PBEsol run on palladium(II) selenate [C2/c], under uniaxial strain of +2.4% in the [100] direction finished: length of lattice vector a = 7.957 Å, b-axis length = 6.211 Å, cell length c = 7.720 Å, ρ_calc = 4.382 g/cm^3, nearest-neighbor distance averaged over all atoms = 1.734 Å, distance from oxygen to the closest atom in its first coordination shell = 1.680 Å; vs measured: PdSeO4 (C2/c): a = 8.171, b = 5.286, c = 8.115 Å (single crystal, single-crystal X-ray diffraction, on the paper's own axes)
r²SCAN run on B5N2As3 [R3m], at p = 3 GPa finished: length of lattice vector a = 3.103 Å, cell length c = 37.48 Å, ρ_calc = 4.890 g/cm^3, nearest-neighbor distance averaged over all atoms = 1.773 Å, avg. 1NN shell distance (B site) = 1.882 Å
r²SCAN run on GaAlS2Se [Cm], +0.5% biaxial strain in the (100) plane finished: length of lattice vector a = 12.42 Å, b-axis length = 3.771 Å, cell length c = 5.505 Å, ρ_calc = 3.413 g/cm^3, nearest-neighbor distance averaged over all atoms = 2.265 Å, distance from gallium to the closest atom in its first coordination shell = 2.210 Å
r²SCAN+rVV10 run on Sn2TeSe4S2 [C2] finished: length of lattice vector a = 6.590 Å, b-axis length = 11.45 Å, cell length c = 6.198 Å, ρ_calc = 5.292 g/cm^3, nearest-neighbor distance averaged over all atoms = 2.650 Å, β angle of the conventional unit cell = 90.87 degrees
r²SCAN+D3(BJ) run on tetradymite-type Sb2SeTe2 [R-3m], at p = 4 GPa finished: length of lattice vector a = 4.113 Å, cell length c = 28.85 Å, ρ_calc = 6.809 g/cm^3, nearest-neighbor distance averaged over all atoms = 2.941 Å, distance from antimony to the closest atom in its first coordination shell = 2.939 Å, distance from Sb to its farthest first-shell neighbor = 2.948 Å; vs measured: Sb2SeTe2 (R-3m) at ambient pressure: a = 4.188, c = 29.937 Å (302 K, diffraction)
r²SCAN run on Au2SbAsS4 [P1], -2% (010) biaxial strain finished: length of lattice vector a = 5.557 Å, b-axis length = 6.495 Å, cell length c = 6.367 Å, ρ_calc = 5.782 g/cm^3, nearest-neighbor distance averaged over all atoms = 2.305 Å, distance from sulfur to the closest atom in its first coordination shell = 2.275 Å
HSE06 run on GaInZnTe4 [I-4] finished: length of lattice vector a = 6.070 Å, cell length c = 12.35 Å, ρ_calc = 5.551 g/cm^3, nearest-neighbor distance averaged over all atoms = 2.674 Å, average distance between Te and its 3 nearest neighbours = 2.713 Å
r²SCAN run on Ga5ZnY [P4/mmm] finished: length of lattice vector a = 4.430 Å, cell length c = 6.731 Å, ρ_calc = 6.322 g/cm^3, nearest-neighbor distance averaged over all atoms = 2.709 Å
r²SCAN run on ScGa2 [P21/m] finished: length of lattice vector a = 4.215 Å, b-axis length = 3.724 Å, cell length c = 7.313 Å, ρ_calc = 5.572 g/cm^3, nearest-neighbor distance averaged over all atoms = 2.772 Å, average distance between Ga and its 8 nearest neighbours = 2.862 Å
HSE06 run on ordered LiMg0.5Cd0.5As [P-4m2] finished: length of lattice vector a = 4.402 Å, cell length c = 6.214 Å, ρ_calc = 4.143 g/cm^3, nearest-neighbor distance averaged over all atoms = 2.685 Å, average distance between Cd and its 4 nearest neighbours = 2.723 Å
r²SCAN run on KAgTl2O2 [Cm] (remark: doubtful: two programs disagree under PBEsol) finished: length of lattice vector a = 12.94 Å
HSE06+D3 run on YPSe4 [P-1], at p = 0.5 GPa finished: length of lattice vector a = 6.654 Å, b-axis length = 6.830 Å, cell length c = 7.160 Å, ρ_calc = 4.493 g/cm^3, nearest-neighbor distance averaged over all atoms = 2.295 Å, distance from phosphorus to the closest atom in its first coordination shell = 2.153 Å
r²SCAN run on SnMoW [I4/mmm], +1% (001) biaxial strain finished: length of lattice vector a = 3.228 Å, cell length c = 21.78 Å, ρ_calc = 11.66 g/cm^3, nearest-neighbor distance averaged over all atoms = 2.745 Å, distance from tungsten to the closest atom in its first coordination shell = 2.691 Å, distance from W to its farthest first-shell neighbor = 3.228 Å
r²SCAN run on WAlO4 [Cmmm], +2% biaxial strain in the (001) plane finished: length of lattice vector a = 6.460 Å, b-axis length = 6.768 Å, cell length c = 2.794 Å, ρ_calc = 7.470 g/cm^3, nearest-neighbor distance averaged over all atoms = 1.922 Å, distance from aluminum to the closest atom in its first coordination shell = 1.906 Å; vs measured: unstrained WAlO4 (C2/m): density = 7.69 g/cm³ (single crystal)
r²SCAN+D3(BJ) run on 1T-vanadium(IV) selenide, under uniaxial strain of -2% in the [0001] direction finished: length of lattice vector a = 3.412 Å, cell length c = 5.958 Å, ρ_calc = 5.776 g/cm^3, nearest-neighbor distance averaged over all atoms = 2.488 Å, distance from vanadium to the closest atom in its first coordination shell = 2.488 Å, distance from V to its farthest first-shell neighbor = 2.488 Å; vs measured: unstrained VSe2 (1T polytype, P-3m1): a = 3.358, c = 6.101 Å (300 K, powder X-ray diffraction)
r²SCAN run on Ti3C2N [P-3m1], +0.8% uniaxial strain along [1-100] finished: length of lattice vector a = 3.053 Å, cell length c = 7.440 Å, ρ_calc = 5.047 g/cm^3, nearest-neighbor distance averaged over all atoms = 2.134 Å, distance from nitrogen to the closest atom in its first coordination shell = 2.160 Å, distance from N to its farthest first-shell neighbor = 2.175 Å
r²SCAN+D3(BJ) run on ordered Ga0.5Al0.5Se0.5S0.5 [P3m1] finished: length of lattice vector a = 3.670 Å, cell length c = 7.943 Å, ρ_calc = 3.723 g/cm^3, nearest-neighbor distance averaged over all atoms = 2.385 Å, average distance between Se and its 3 nearest neighbours = 2.438 Å
r²SCAN run on SrCaMgP2 [Cmc21] finished: length of lattice vector a = 4.270 Å, b-axis length = 16.60 Å, cell length c = 7.031 Å, ρ_calc = 2.851 g/cm^3, nearest-neighbor distance averaged over all atoms = 2.737 Å, average distance between P and its 6 nearest neighbours = 2.875 Å
r²SCAN run on Ta7Ti [P4/mmm] finished: length of lattice vector a = 4.672 Å, cell length c = 6.564 Å, ρ_calc = 15.24 g/cm^3, nearest-neighbor distance averaged over all atoms = 2.853 Å
PBEsol run on K2CaSn2S4 [C2/m], +1.2% biaxial strain in the (100) plane finished: length of lattice vector a = 16.07 Å, b-axis length = 4.079 Å, cell length c = 10.40 Å, ρ_calc = 2.951 g/cm^3, nearest-neighbor distance averaged over all atoms = 2.698 Å, distance from sulfur to the closest atom in its first coordination shell = 2.475 Å
r²SCAN run on Sc2InN3 [I4/mmm] finished: length of lattice vector a = 3.223 Å, cell length c = 13.75 Å, ρ_calc = 5.738 g/cm^3, nearest-neighbor distance averaged over all atoms = 2.237 Å, distance from scandium to the closest atom in its first coordination shell = 2.216 Å, distance from Sc to its farthest first-shell neighbor = 2.308 Å
HSE06 run on K2Mg2Si2O7 [P-31m], at 1.5 GPa finished: length of lattice vector a = 5.069 Å, cell length c = 6.566 Å, ρ_calc = 3.353 g/cm^3, nearest-neighbor distance averaged over all atoms = 1.875 Å, distance from potassium to the closest atom in its first coordination shell = 2.729 Å, distance from K to its farthest first-shell neighbor = 3.380 Å
r²SCAN run on Fe2P-type Pd2Ge finished: length of lattice vector a = 6.682 Å, cell length c = 3.500 Å, ρ_calc = 10.51 g/cm^3, nearest-neighbor distance averaged over all atoms = 2.530 Å, distance from germanium to the closest atom in its first coordination shell = 2.479 Å, distance from Ge to its farthest first-shell neighbor = 2.701 Å; vs measured: a = 6.67 Å (C22), density = 10.69 g/cm³ (Fe2P type, X-ray density)
r²SCAN run on Mg3SSe2 [Immm] finished: length of lattice vector a = 3.797 Å, b-axis length = 5.380 Å, cell length c = 11.41 Å, ρ_calc = 3.746 g/cm^3, nearest-neighbor distance averaged over all atoms = 2.655 Å